{"formula": "PbZnTe₂", "sg": "R-3m", "case": "at 3 GPa", "xc": "DFT (r2SCAN)", "length of lattice vector a [Å]": 4.214, "cell parameter along the c axis [Å]": 21.30, "theoretical density [g/cm³]": 8.028, "mean NN distance [Å]": 2.941, "shortest bond length from Zn to its first coordination sphere [Å]": 2.863, "d_max from Zn to its first coordination shell [Å]": 2.863}
{"formula": "quartz-type BPO₄", "sg": "P3₁21", "xc": "DFT (PBEsol)", "length of lattice vector a [Å]": 4.493, "cell parameter along the c axis [Å]": 9.972, "theoretical density [g/cm³]": 3.022, "mean NN distance [Å]": 1.476, "expt.": "a = 4.47, c = 9.93 Å (low-quartz, prepared under high pressure), density 3.05 g/cm³ (quartz type, sink-float)"}
{"formula": "Ge₂SiN₄", "sg": "Cc", "case": "+2.4% biaxial strain in the (001) plane", "xc": "DFT (PBEsol)", "length of lattice vector a [Å]": 6.890, "b [Å]": 9.675, "cell parameter along the c axis [Å]": 5.777, "theoretical density [g/cm³]": 4.920, "mean NN distance [Å]": 1.794, "shortest bond length from Ge to its first coordination sphere [Å]": 1.827}
{"formula": "Mg₃S₂Se", "sg": "P3m1", "case": "at 3 GPa", "xc": "DFT (PBEsol)", "length of lattice vector a [Å]": 3.992, "cell parameter along the c axis [Å]": 9.798, "theoretical density [g/cm³]": 2.653, "mean NN distance [Å]": 2.425, "mean distance between the magnesium site and the 4 closest atoms [Å]": 2.447}
{"formula": "FeSbS", "sg": "P2₁/c", "xc": "DFT (PBEsol)", "length of lattice vector a [Å]": 5.974, "b [Å]": 5.843, "cell parameter along the c axis [Å]": 5.960, "theoretical density [g/cm³]": 7.260, "mean NN distance [Å]": 2.293, "lattice angle β of the conventional cell [deg]": 112.8, "expt.": "a = 6.049, b = 5.934, c = 6.051 Å (single crystal, single-crystal X-ray diffraction, on the paper's own axes), density 6.91 g/cm³ (gudmundite)"}
{"formula": "FePt2Ni", "sg": "P4/mmm", "case": "-2% uniaxial strain along [001]", "xc": "DFT (PBEsol)", "length of lattice vector a [Å]": 3.838, "cell parameter along the c axis [Å]": 3.557, "theoretical density [g/cm³]": 16.00, "mean NN distance [Å]": 2.616, "shortest bond length from Ni to its first coordination sphere [Å]": 2.616, "d_max from Ni to its first coordination shell [Å]": 2.714, "expt.": "unstrained FePt2Ni (ferronickelplatinum, P4/mmm): a = 3.871, c = 3.635 Å, density 15.39 g/cm³"}
{"formula": "NaLuHf2O6", "sg": "Pmm2", "xc": "DFT (PBEsol)", "length of lattice vector a [Å]": 3.966, "b [Å]": 8.090, "cell parameter along the c axis [Å]": 4.162, "theoretical density [g/cm³]": 8.094, "mean NN distance [Å]": 2.069}
{"formula": "m-HfO₂", "case": "-0.75% biaxial strain in the (001) plane", "xc": "DFT (PBEsol)", "length of lattice vector a [Å]": 5.039, "b [Å]": 5.118, "cell parameter along the c axis [Å]": 5.279, "theoretical density [g/cm³]": 10.41, "mean NN distance [Å]": 2.054, "shortest bond length from Hf to its first coordination sphere [Å]": 2.021, "expt.": "HfO2 (P21/c): a = 5.117, b = 5.175, c = 5.291 Å (on the paper's own axes); unstrained HfO2 (monoclinic, baddeleyite type, P21/c): density 10.108 g/cm³ (298 K, X-ray density)"}
{"formula": "Ti₄CoAlN₂", "sg": "P-6m2", "case": "-1.5% uniaxial strain along [0001]", "xc": "DFT (r2SCAN)", "length of lattice vector a [Å]": 2.962, "cell parameter along the c axis [Å]": 12.86, "theoretical density [g/cm³]": 5.189, "mean NN distance [Å]": 2.223, "shortest bond length from Ti to its first coordination sphere [Å]": 2.071, "d_max from Ti to its first coordination shell [Å]": 2.097}
{"formula": "calcite-type GaBO₃", "xc": "DFT (r2SCAN)", "length of lattice vector a [Å]": 4.582, "cell parameter along the c axis [Å]": 14.21, "theoretical density [g/cm³]": 4.955, "mean NN distance [Å]": 1.502, "shortest bond length from Ga to its first coordination sphere [Å]": 1.996, "d_max from Ga to its first coordination shell [Å]": 1.996, "expt.": "a = 4.566, c = 14.176 Å (100 K, diffraction)"}
{"formula": "Pb₂ZrHfO₆", "sg": "Pmm2", "case": "+2% biaxial strain in the (001) plane", "xc": "DFT (r2SCAN)", "length of lattice vector a [Å]": 4.207, "b [Å]": 8.418, "cell parameter along the c axis [Å]": 4.159, "theoretical density [g/cm³]": 8.796, "mean NN distance [Å]": 2.151, "shortest bond length from Zr to its first coordination sphere [Å]": 1.983}
{"formula": "TiMoRe2", "sg": "Fm-3m", "xc": "DFT (PBE)", "length of lattice vector a [Å]": 6.249, "theoretical density [g/cm³]": 14.05, "mean NN distance [Å]": 2.706, "shortest bond length from Mo to its first coordination sphere [Å]": 2.706, "d_max from Mo to its first coordination shell [Å]": 2.706}
{"formula": "Pb₃Sn₃S₅Se", "sg": "Cm", "case": "-1.5% biaxial strain in the (001) plane", "xc": "DFT (PBEsol)", "length of lattice vector a [Å]": 13.57, "b [Å]": 4.081, "cell parameter along the c axis [Å]": 11.75, "theoretical density [g/cm³]": 6.799, "mean NN distance [Å]": 2.840, "shortest bond length from Sn to its first coordination sphere [Å]": 2.764}
{"formula": "Bi₂OTe₂", "sg": "P4/nmm", "xc": "DFT (PBE)", "length of lattice vector a [Å]": 4.227, "cell parameter along the c axis [Å]": 16.36, "theoretical density [g/cm³]": 7.831, "mean NN distance [Å]": 2.751}
{"formula": "HfN", "sg": "F-43m", "xc": "DFT (PBEsol)", "length of lattice vector a [Å]": 4.867, "theoretical density [g/cm³]": 11.09, "mean NN distance [Å]": 2.108, "expt.": "HfN (NaCl type, Fm-3m): density 13.8 g/cm³ (X-ray density)"}
{"formula": "Ta2WMoS8", "sg": "Pmm2", "case": "-2% biaxial strain in the (010) plane", "xc": "r2SCAN+D3(BJ)", "length of lattice vector a [Å]": 3.188, "b [Å]": 12.28, "cell parameter along the c axis [Å]": 5.533, "theoretical density [g/cm³]": 6.888, "mean NN distance [Å]": 2.409, "shortest bond length from S to its first coordination sphere [Å]": 2.404}
{"formula": "HfNiSi2", "sg": "Pmn21", "xc": "DFT (PBE)", "length of lattice vector a [Å]": 3.872, "b [Å]": 5.703, "cell parameter along the c axis [Å]": 5.179, "theoretical density [g/cm³]": 8.519, "mean NN distance [Å]": 2.465}
{"formula": "HfZrSe₂Te₂", "sg": "P-3m1", "case": "+3% biaxial strain in the (0001) plane", "xc": "r2SCAN+D3(BJ)", "length of lattice vector a [Å]": 3.980, "cell parameter along the c axis [Å]": 12.77, "theoretical density [g/cm³]": 6.473, "mean NN distance [Å]": 2.807, "shortest bond length from Te to its first coordination sphere [Å]": 2.880, "d_max from Te to its first coordination shell [Å]": 2.880}
{"formula": "NaHZnP₂O₇", "sg": "P-1", "xc": "DFT (PBE)", "length of lattice vector a [Å]": 6.590, "b [Å]": 6.626, "cell parameter along the c axis [Å]": 6.869, "theoretical density [g/cm³]": 3.201, "mean NN distance [Å]": 1.567, "shortest bond length from Na to its first coordination sphere [Å]": 2.386}
{"formula": "Li2FeS2O8", "sg": "P21/c", "xc": "PBE+U", "length of lattice vector a [Å]": 5.058, "b [Å]": 8.267, "cell parameter along the c axis [Å]": 8.996, "lattice angle β of the conventional cell [deg]": 121.7, "expt.": "a = 4.989, b = 8.206, c = 8.829 Å (powder diffraction, on the paper's own axes)"}
{"formula": "In₆TeSe₂S₃", "sg": "Cm", "xc": "PBE+D3(BJ)", "length of lattice vector a [Å]": 6.945, "b [Å]": 12.03, "cell parameter along the c axis [Å]": 8.590, "theoretical density [g/cm³]": 5.143, "mean NN distance [Å]": 2.617, "lattice angle β of the conventional cell [deg]": 105.5}
{"formula": "Ti2PtNiSi4", "sg": "Pm", "case": "+1% biaxial strain in the (010) plane", "xc": "DFT (PBE)", "length of lattice vector a [Å]": 5.980, "b [Å]": 2.909, "cell parameter along the c axis [Å]": 6.705, "theoretical density [g/cm³]": 6.575, "mean NN distance [Å]": 2.463, "shortest bond length from Si to its first coordination sphere [Å]": 2.395}
{"formula": "AlB₃N₄", "sg": "R3m", "xc": "rVV10", "length of lattice vector a [Å]": 2.653, "cell parameter along the c axis [Å]": 39.02, "theoretical density [g/cm³]": 2.417, "mean NN distance [Å]": 1.564, "shortest bond length from B to its first coordination sphere [Å]": 1.532, "d_max from B to its first coordination shell [Å]": 1.532}
{"formula": "Li₃Ni₃AgO₈", "sg": "R-3m", "case": "at 10 GPa", "xc": "DFT (PBEsol)", "length of lattice vector a [Å]": 5.742, "cell parameter along the c axis [Å]": 13.43, "theoretical density [g/cm³]": 5.622, "mean NN distance [Å]": 1.924, "shortest bond length from Ag to its first coordination sphere [Å]": 2.080, "d_max from Ag to its first coordination shell [Å]": 2.080}
{"formula": "SbFeO₃", "sg": "R3c", "case": "+0.5% biaxial strain in the (0001) plane", "xc": "DFT (PBEsol)", "length of lattice vector a [Å]": 5.587, "cell parameter along the c axis [Å]": 13.81, "theoretical density [g/cm³]": 6.018, "mean NN distance [Å]": 1.954, "shortest bond length from Fe to its first coordination sphere [Å]": 1.922, "d_max from Fe to its first coordination shell [Å]": 2.151}
{"formula": "Li2MoCo3O8", "sg": "Cc", "xc": "PBE+U", "length of lattice vector a [Å]": 5.722, "b [Å]": 9.921, "cell parameter along the c axis [Å]": 9.382, "lattice angle β of the conventional cell [deg]": 90.20}
{"formula": "GaAlO₃", "sg": "R-3", "case": "+0.75% biaxial strain in the (0001) plane", "xc": "DFT (PBE)", "length of lattice vector a [Å]": 4.969, "cell parameter along the c axis [Å]": 13.35, "theoretical density [g/cm³]": 5.050, "mean NN distance [Å]": 1.908, "shortest bond length from O to its first coordination sphere [Å]": 1.899, "d_max from O to its first coordination shell [Å]": 2.139}
{"formula": "PbSiGe₂", "sg": "P3m1", "xc": "DFT (PBEsol)", "length of lattice vector a [Å]": 4.170, "cell parameter along the c axis [Å]": 6.921, "theoretical density [g/cm³]": 6.062, "mean NN distance [Å]": 2.492, "shortest bond length from Ge to its first coordination sphere [Å]": 2.413, "d_max from Ge to its first coordination shell [Å]": 2.724}
{"formula": "HfMoS4", "sg": "Pm", "xc": "PBE+D3(BJ)", "length of lattice vector a [Å]": 5.832, "b [Å]": 3.301, "cell parameter along the c axis [Å]": 6.154, "theoretical density [g/cm³]": 5.934, "mean NN distance [Å]": 2.444, "lattice angle β of the conventional cell [deg]": 108.0}
{"formula": "orthorhombic La₂TiO₅", "case": "+1.6% uniaxial strain along [100]", "xc": "DFT (r2SCAN)", "length of lattice vector a [Å]": 11.21, "b [Å]": 3.914, "cell parameter along the c axis [Å]": 11.35, "theoretical density [g/cm³]": 5.415, "mean NN distance [Å]": 2.075, "shortest bond length from Ti to its first coordination sphere [Å]": 1.792, "expt.": "La2TiO5 (Pnma): a = 10.97, b = 3.93, c = 11.37 Å (diffraction, on the paper's own axes); unstrained La2TiO5 (Pnma): density 5500 kg/m³"}
{"formula": "CoRh2O4", "sg": "Fd-3m", "xc": "DFT (PBE)", "length of lattice vector a [Å]": 8.563, "theoretical density [g/cm³]": 6.954, "mean NN distance [Å]": 2.006, "shortest bond length from Co to its first coordination sphere [Å]": 1.980, "d_max from Co to its first coordination shell [Å]": 1.980, "expt.": "a = 8.495 Å (powder, diffraction)"}
{"formula": "TaNbO5", "sg": "P2/m", "xc": "DFT (r2SCAN)", "length of lattice vector a [Å]": 6.219, "b [Å]": 3.787, "cell parameter along the c axis [Å]": 7.341, "theoretical density [g/cm³]": 6.797, "mean NN distance [Å]": 1.952, "lattice angle β of the conventional cell [deg]": 90.42}